Simulation summary

LiNb0.75Ta0.25O3 in R3c, random alloy by r²SCAN → average volume per atom 10.6 Å3/atom
La2Bi0.267Te0.733O2 in #139, statistically disordered mixed crystal by r²SCAN → average volume per atom 23.0 Å3/atom
gamma-disodium tetraborate by r²SCAN → average volume per atom 10.1 Å3/atom [experimental value: volume = 10.14 Å³/atom (298 K, diffraction)]
ZnTa0.5Sb1.5O6 in #136, statistically disordered mixed crystal by r²SCAN → average volume per atom 11.4 Å3/atom